## SrCaTl₁₄ in P6̄m2
DFT (PBEsol) results
direction-averaged CLTE (PBEsol, full QHA, T = 300 K): 38.4 ppm/°C
proportion of the expansion from γ > 0 modes offset by γ < 0 modes at 300 K in PBEsol: 0.0 %
PBEsol adiabatic pressure derivative of temperature (∂T/∂p)_S at 300 K: 17.9 K/GPa

## Ca₃SnS₄ in Pm3̄m
r2SCAN+rVV10 results
m_h* along the heaviest direction: 0.02 mₑ
minimum energy separation to the next conduction band for states near the CBM: 0.00 eV
energy of the lowest opposite-spin conduction state above the conduction band minimum: 0.00 eV
energy separation between the VBM and the opposite-spin valence band edge: 0.00 eV
largest effective mass of either carrier type along any direction: 0.23 mₑ

## thallium indium disulfide in R3̄m
DFT (r2SCAN) results
m_h* along the heaviest direction: 1.95 mₑ
vertical energy spacing from the valence band edge to the next band below: 1.14 eV
minimum energy separation to the next conduction band for states near the CBM: 1.33 eV
closest approach in energy of the top valence band to the next lower band around the VBM: 0.94 eV

## tantalum monohydride in P3₁21
DFT (r2SCAN) results
magnetic moment per atom: 0.00 μB/atom

## RbCl₃ in I4/mcm
G₀W₀@r2SCAN, before the exciton results
theoretical G0W0 band gap without excitonic effects: 5.09 eV

## Lu₃Th in Pm3̄m
DFT (r2SCAN) results
ΔH_f: 0.05 eV per atom

## Ca2MgTe2I2 in R-3m, temperature: 300, carriers: holes, doping: 19
AMSET in r2SCAN with spin-orbit coupling results
S (AMSET, p = 10¹⁹ cm⁻³, T = 300 K): 341 μV/K

## BaMnZnP2 in I-4m2
DFT (r2SCAN) results
density ρ: 4.98 g/cm³
formation energy with respect to competing phases: 17 meV per atom
cohesive energy: 3.63 eV per atom

## KInCl in P4/nmm
r2SCAN+rVV10, for the best-conducting or the mean polarisation results
lowest plasmon energy for the most conductive or the average polarisation: 4.36 eV

## CuAlBr4 in P-42c
DFT (r2SCAN) results
density ρ: 3.87 g/cm³
formation energy with respect to competing phases: -33 meV per atom
cohesive energy: 3.12 eV per atom

## Mg₃SbAs in R3̄
DFT (r2SCAN) results
magnetic moment per atom: 0.00 μB/atom

## ZnGaSiN₃ in Cc
hybrid DFT (HSE06) results
theoretical minimum vertical gap between the valence and conduction bands: 4.50 eV
density ρ: 5.33 g/cm³

## TlAgS in Pnma
hybrid DFT (HSE06) results
ΔH_f: -0.26 eV per atom
measured: formation enthalpy = -72.91 kJ/mol (298 K, EMF)

## LaCd₂SbO₆ in Pc
DFT (r2SCAN) results
atomic volume: 13.4 Å³ per atom

## LiRuAs in P4/nmm
DFT (r2SCAN) results
magnetic moment per atom: 0.00 μB/atom

## LaThB₂N₂ in Amm2
DFT (r2SCAN) results
density ρ: 8.45 g/cm³
cohesive energy: 6.60 eV per atom
density of states at the Fermi energy: 0.185 per eV per atom

## Zn2NCl in Pna21
at 0 K, r2SCAN results
largest component of the clamped Pockels tensor: 11.09 pm/V
highest ratio of constant-strain n³r to relative permittivity along the field: 3.18 pm/V
n³r^S in the optimum orientation: 96.3 pm/V

## Sr2PmAlO5 in P4mm
DFT (PBEsol) results
PBEsol (∂P/∂T)_V at 300 K: 4.41 MPa/K

## CaBiI in P2₁/m
optB88-vdW results
density ρ: 6.34 g/cm³
density of states at the Fermi energy: 0.16 per eV per atom

## Zn3Si2S3 in R3m
DFT (r2SCAN) results
ΔH_f: -0.46 eV per atom

## body-centered orthorhombic beryllium hydride (010)
DFT (r2SCAN) results
E_surf: 0.22 J m⁻²

## Ir₂ZrSi in P6₃/mmc
DFT (r2SCAN) results
atomic volume: 16.1 Å³ per atom

## CdSb₂O₆ in P3̄1m
DFT (r2SCAN) results
ΔH_f: -1.54 eV per atom

## ZnPt(CN)4 in Immm, no spin
DFT (r2SCAN) results
atomic volume: 16.0 Å³ per atom

## PaNS in P4/nmm
hybrid DFT (HSE06) results
theoretical E_gap: 0.61 eV

## (S2Cl2)(I2) in C2/c
rev-vdW-DF2 results
density ρ: 3.14 g/cm³

## ZnAlSbTe in Cc
r2SCAN+rVV10 results
density ρ: 4.94 g/cm³
formation energy with respect to competing phases: 38 meV per atom
cohesive energy: 3.03 eV per atom

## KCu₄P₂ in R3̄m
r2SCAN+rVV10 results
charge-current spin polarization P_j (majority spin positive): 0.0 %
rms Fermi velocity: 6.77 10⁵ m/s
minimum plasma energy ħω_p over all directions: 0.25 eV
product of bulk resistivity and electron mean free path: 21.1 10⁻¹⁶ Ω m²
product of bulk resistivity and mean free path along the most favourable axis: 14.1 10⁻¹⁶ Ω m²
max. eigenvalue of the ω_p tensor: 5.02 eV

## Ti₂SiC MAX phase, wavelength: 532, thickness: 10
DFT (PBEsol) results
C*: 1
α_sol (flat surface): 47 %
T_vis (daylight, 10 nm thick film): 24 %
energy width of the hyperbolic regime: 0.00 eV
polarised reflectance contrast ΔR at 532 nm: 10 points

## Rb₂P₃ in Fddd
DFT (r2SCAN) results
magnetic moment per atom: 0.00 μB/atom

## cadmium silicon phosphide in Pna2₁
DFT (r2SCAN) results
density ρ: 3.94 g/cm³
formation energy with respect to competing phases: -111 meV per atom
cohesive energy: 3.41 eV per atom
measured: CdSiP2 (I-42d): density = 3.97 g/cm³ (298 K, pycnometry)

## AgBiPo₂ in R3̄m
r2SCAN+rVV10 results
magnetic moment per atom: 0.00 μB/atom